Ag2Na (Fd-3m, #227)
functional: DFT-PBEsol
length of lattice vector a: 7.848 Å
theoretical density: 6.561 g/cc
nearest-neighbor distance averaged over all atoms: 2.934 Å
observed: a = 7.91 Å (MgCu2 type)

cubic Laves phase Rh2Sr
functional: DFT-r2SCAN
volume per atom: 19 Å³ per atom

orthorhombic CoTe2
functional: LAK
calculated band gap: 0.0 eV
observed: band gap = 0 eV (a metal, no gap)

CoInCs2F6 (Fm-3m, #225)
functional: DFT-PBE
net magnetic moment μ: 0.2 μ_B/atom

ZnPTe3 (R-3, #148)
functional: HSE03
calculated min. direct gap: 1.162 eV

trigonal Te (P3221, #154)
functional: PET-OMat-S+D3(BJ) (machine-learned potential)
K_0: 34 GPa
observed: bulk modulus = 23.3 GPa (298 K)

ZrSe2, nanosheet
functional: HSEsol
electron affinity: 5.0 eV

V2InAgO6 (P4/mmm, #123), at 16 GPa
functional: DFT-PBEsol
N(E) within ~0.2 eV of E_F: 0.391 states/eV per atom
spin polarization near the Fermi level: -2.20 %

ZrTiN2 (P-6m2, #187), +1% biaxial strain in the (10-10) plane
functional: PET-OMat-S (machine-learned potential)
strain energy per atom: 3.626 meV/atom
mean in-plane stress (negative in compression): 5.263 GPa

CuPt-ordered In2SbAs
functional: DFT-PBE
remark: without LO-TO splitting
highest Γ-point phonon frequency: 193 cm-1

Fe2Mn (P-3m1, #164), -4.5% biaxial strain in the (0001) plane
functional: MEAM (force field)
lowest optical phonon frequency at Γ (imaginary shown as negative): 81.38 cm-1

AlGaN2 (P3m1, #156), -1.5% uniaxial strain along [1-100]
functional: LAK
calculated band gap: 3.6 eV